First-principles data

WC run on Hg2CdTe3 (P-3m1), on the lattice of Hg2ZnTe3 finished: calculated band gap E_g = 0.0 eV
HSE06 run on Hf2CAs (P63/mmc), -2% (0001) biaxial strain finished: volume per atom = 15 Å3/atom
PBEsol run on wurtzite MgSe (P63mc) finished: low-frequency dielectric constant = 7
LDA run on Se (Cmme), at 6 GPa finished: volume per atom = 20 Å3/atom; vs experimental value: Se (P21/c) at ambient pressure: volume 30.28 Å³/atom (diffraction)
optB88-vdW run on Ta-Ir-Cu compound TaIrCu4 (F-43m) finished: lowest zone-center optical phonon frequency (negative if imaginary) = 100.8 cm⁻¹
v2-sregTM run on Pt2FeSi (Fmmm) finished: total magnetic moment per atom = 0.7 μB per atom
HSE06 run on Ba2TiSnO6 (barium titanium tin oxide) (P4/mmm), P4/mmm configuration, 67% heteroatomic pairs finished: energy relative to the Fm-3m ordering = 7.394 meV atom⁻¹
PBEsol run on Cr4Zn2CN (P-3m1) finished: K_0 = 192 GPa